spinel NiRh2S4; r2SCAN; E_f -0.6 eV/atom
VO2F (P21/c); r2SCAN+rVV10; E_f -2.7 eV/atom
CsCuMo3O10 (No. 62); r2SCAN+U; E_f -1.9 eV/atom
Bi6MoO12 (No. 148); r2SCAN; E_f -1.5 eV/atom
NaLi2Cu3Zn2Al6S14 (C222); HSE06; E_f -1.1 eV/atom
cuprous sulfate (No. 88); r2SCAN+U+rVV10; E_f -1.0 eV/atom [experimental value: Cu2SO4 (Fddd): formation enthalpy = -748 kJ/mol, or -1.11 eV/atom (298.15 K)]
Zr2MnAl3 (No. 194); r2SCAN; E_f -0.5 eV/atom
BaPd2Cd2 (I4/mmm); r2SCAN; E_f -0.5 eV/atom
Rb3Gd2ScO6 (No. 12); r2SCAN+rVV10; E_f -2.9 eV/atom
FePt2Zn (P4/mmm); r2SCAN; E_f -0.5 eV/atom
rock-salt barium monoxide; LDA; E_f -2.8 eV/atom [experimental value: formation enthalpy = -548 kJ/mol, or -2.84 eV/atom (298.15 K)]
lanthana (No. 186); r2SCAN; E_f -3.6 eV/atom [experimental value: La2O3 (P-3m1): formation enthalpy = -1792 kJ/mol (powder, 298.15 K, assessed combustion and solution calorimetry)]